First-principles data

With GLLB-SC, we obtain for an atomically thin sheet of ordered W$_{0.5}$Mo$_{0.5}$S$_{2}$ (space group #8) (2 layers) a computed band gap of 1.77 eV. Experimentally, W0.5Mo0.5S2 (alloy, P63/mmc) has an optical gap of 1.87 eV (1 layer, reflectance contrast at room temperature).
Calculations on the (110) surface of rock-salt BaTe (space group Fm-3m) (12.5 Å film) with DFT-PBE yield an ionization potential of 3.85 eV. Experiment gives BaTe (cubic, Fm-3m) an ionisation energy of 4.8 eV (298 K, photoelectric threshold).
With DFT-PBEsol, we obtain for the (001) face of PbSO$_{3}$ (space group #62) (6.8 Å film) a mean distance to the nearest neighbour of 1.728 Å, a distance between the film's outermost nuclei of 6.274 Å and a shortest distance between two atoms of 1.505 Å.
Calculations on ZrC (space group #139) with DFT-PBEsol yield a density of states within about 0.4 eV of the Fermi level of 0.164 states/eV per atom, a Drude plasma energy (mean over directions) of 3.173 eV, a Drude plasma energy (in the basal plane) of 3.180 eV, a resistivity times mean free path, ρλ (mean over directions) of 31.51 10⁻¹⁶ Ω m², a resistivity times mean free path, ρλ (in the basal plane) of 31.62 10⁻¹⁶ Ω m² and a resistivity times mean free path, ρλ (along c) of 31.30 10⁻¹⁶ Ω m².
Calculations on Sn$_{3}$CuAu$_{2}$ (space group #193) with DFT-PBEsol yield a density of states within about 0.4 eV of the Fermi level of 0.354 states/eV per atom.
Calculations on the (010) face of MgGeP$_{2}$ (space group #33) (16.3 Å film) with DFT-HSE06 yield a computed smallest direct gap of 2.411 eV. As measured, bulk MgGeP2 (sphalerite, F-43m) has a band gap of 2.0 eV.
Calculations on the (001) face of B1 AlAs (15.9 Å film) with DFT-PBE yield a mean distance to the nearest neighbour of 2.587 Å, a distance between the film's outermost nuclei of 13.60 Å and a shortest distance between two atoms of 2.561 Å.
Calculations on a neutral V$_{\mathrm{Si}}$ center (site 1 of 9) in Si$_{3}$C (space group #156) (36-atom cell) with DFT-r2SCAN yield a mean outward shift of the defect site's first shell of neighbours of -0.457 Å and a largest shift of a host atom of 0.469 Å.
With DFT-PBE, we obtain for a C$_{\mathrm{N}}$ center (next to 1 Al and 5 Ga) in ordered Ga$_{0.75}$Al$_{0.25}$N (space group #65) (25% C) (remark: doubtful) a net spin moment of the cell of 0.125 μB and a largest spin moment on one atom of 0.036 μB.
Calculations on a neutral Te vacancy in a sheet of WSeTe (36-atom cell) with HSE06@PBE yield a computed widest gap near the Fermi level of 1.598 eV and a computed gap between filled and empty levels of 1.598 eV.
With DFT-r2SCAN, we obtain for the (10$\bar{1}$0) face of hexagonal Laves phase Os$_{2}$Y (4.5 Å film) a mean distance to the nearest neighbour of 2.652 Å, a distance between the film's outermost nuclei of 3.308 Å and a shortest distance between two atoms of 2.320 Å.
Calculations on an As$_{\mathrm{Te}}$ center (site 2 of 4) in a sheet of BiSbSeTe$_{2}$ (1 in 8) with PET-OMat-S (machine-learned potential) yield a substitution energy of 0.91 eV.
With DFT-r2SCAN, we obtain for the (101) surface of KNi2Se2 (space group I4/mmm) (7.4 Å film) a mean distance to the nearest neighbour of 2.484 Å, a distance between the film's outermost nuclei of 6.253 Å and a shortest distance between two atoms of 2.240 Å.
With PBE0@PBE, we obtain for a neutral Bi$_{\mathrm{Sb}}$ center in a sheet of Bi$_{2}$Sb$_{2}$SeTe$_{5}$ (20-atom cell) an electron affinity of 4.08 eV.
Calculations on the (110) surface of zinc-blende GaN (space group F-43m) (11.1 Å film) with optB86b-vdW (remark: doubtful: it includes the strain energy of another functional's geometry) yield a surface energy of 2.10 J/m2.
With DFT-PBEsol, we obtain for Pt substituting for Ni (site 4 of 7) in Fe3Co2Ni7 (space group Pmm2) (14.3% Pt) a lattice constant a of 3.537 Å, a lattice constant b of 3.545 Å, a lattice constant c of 10.56 Å, a mean distance from the doped site to its 12 nearest neighbours of 2.550 Å and a change in volume per atom of 4.268 %.